DFT results

Within r²SCAN+rVV10, orthorhombic Mo1 Tc1 Ti1 (space group Cmcm) is found to have a bulk modulus of 238 GPa.

Within DFT-PBEsol, L12 Pd₃Sn(2 2 1) surface is found to have a work function of 4.6 eV.

Within DFT-r2SCAN, monoclinic B2 O6 Sr3 (space group C2/m) is found to have a volume of 13 Å³ per atom. In experiments on B2 O6 Sr3 (R-3c), the volume is 13.48 Å³/atom (diffraction).

hexagonal Al3 Th1(10-11) surface (space group P6₃/mmc) was studied in DFT-PBEsol, where its work function equals 4.0 eV.

tetragonal Au2 Ba1 Zn2 (space group P4/nmm) was studied in r²SCAN+rVV10, where its energy of formation equals -0.5 eV per atom.

Within DFT-r2SCAN, monoclinic Hf2 N4 Zr3 (space group C2/m) is found to have a density of 9.58 g/cm³, an energy above competing phases of 39 meV/atom, a cohesive energy of 7.17 eV/atom and a states at Fermi level of 0.39 per eV per atom.

Within DFT-r2SCAN, orthorhombic As1 Nd1 Rh2 (space group Cmcm) is found to have a shear modulus of 54 GPa and a Young's modulus of 145 GPa.

Within DFT-r2SCAN, La2NiBi4 (space group P-4m2) is found to have a net moment of 0.0 μB per atom.

Within DFT-HSE06, orthorhombic Ga2 Ge1 N4 Zn1 (space group Pmn2₁) is found to have a least vertical distance from the electrons' band to the next, near its edge, in HSE06, up to 5 eV of 2.44 eV.

cubic Al3 Fe1 Sc4 (space group Im-3m) was studied in DFT-r2SCAN, where its spin polarisation of the current, negative for the minority spin equals -14 %, its lowest plasma frequency of any direction equals 2.88 eV, its highest plasma frequency of any direction equals 2.88 eV, its resistivity times mean free path equals 23.1 10⁻¹⁶ Ω m², its resistivity times mean free path, along the best axis equals 23.1 10⁻¹⁶ Ω m² and its resistivity times mean free path, along the worst axis equals 23.1 10⁻¹⁶ Ω m².

monoclinic Bi4 S1 Sb3(1 0 -2) surface (space group Pm) was studied in r²SCAN+rVV10, where its surface energy equals 0.4 J/m².

Within DFT-r2SCAN, orthorhombic Au2 Na1 Rb2 (space group Immm) (remark: with spin-orbit coupling) is found to have an energy above competing phases of 52 meV/atom.

monoclinic Sn2 Te5(4 0 -1) surface (space group C2/m) was studied in DFT-r2SCAN, where its surface energy equals 0.2 J/m².

rhombohedral ordered PbTe₀.₅S₀.₅ (space group R-3m) was studied in HSE06 with spin-orbit coupling where it matters, averaged at 300 K, over all directions, where its mean hole mass in HSE06 equals 0.08 mₑ.

Within DFT-HSE06, monoclinic Ga1 O9 V3 (space group C2/c) is found to have a calculated least direct gap of 4.14 eV, a density of 3.08 g/cm³ and an energy above competing phases of -20 meV/atom.

AlGeO2 (space group R-3m) was studied in DFT-r2SCAN, where its density equals 5.04 g/cm³, its energy above competing phases equals 173 meV/atom, its cohesive energy equals 5.53 eV/atom and its states at Fermi level equals 0.09 per eV per atom.

Ta3Cr3N (space group Fd-3m) was studied in DFT-r2SCAN, where its bulk modulus equals 257 GPa.

Within DFT-r2SCAN, hexagonal N1 Zr1(10-10) surface (space group P6₃/mmc) is found to have a work function of 3.1 eV. As measured, N1 Zr1 (Fm-3m) has a work function of 3.9 eV.

Within the study of a defect in HSE06 (with r²SCAN's lattice and size correction), Cl on O's site in alpha-Y2Si2O7 (space group P-1) is found to have a defect's donor level by HSE06, below the conduction-band bottom of 2.06 eV, a defect's acceptor level by HSE06, above the valence-band top of 4.49 eV and a defect's deepest level by HSE06, from the nearer band edge of 2.06 eV.

triclinic Gd8 Lu7 O24 Sc1 (space group P-1) was studied in DFT-r2SCAN, where its shear modulus equals 75 GPa and its Young's modulus equals 195 GPa.

Within DD-RSH-CAM with spin-orbit coupling, Hf7ZrO16 (space group P1) is found to have a calculated band gap of 6.9 eV.

Within r²SCAN+U+rVV10, monoclinic I4 Mn1 Sn1 (space group C2/m) is found to have a net moment of 0.0 μB per atom.

hexagonal In1 Se4 Ta2(0001) surface (space group P6₃/mmc) was studied in r²SCAN+rVV10, where its surface energy equals 0.2 J/m².

tetragonal Al1 Re2(0 0 1) surface (space group I4/mmm) was studied in DFT-PBEsol, where its work function equals 4.2 eV.